{"compound": "w-boron nitride", "space_group": "P63mc", "system": "under uniaxial strain of -1% in the [11-20] direction", "method": "DFT (PBEsol)", "remark": "without LO-TO splitting", "highest-frequency Γ mode without LO–TO splitting [1/cm]": 1122, "experiment": "unstrained BN (hexagonal, AA' stacking, P63/mmc): highest zone-centre phonon = 1366 cm⁻¹ (Raman spectroscopy)"}
{"compound": "CsCl-type InLa", "method": "SevenNet-0 (machine-learned potential)", "remark": "without LO-TO splitting", "highest-frequency Γ mode without LO–TO splitting [1/cm]": 62}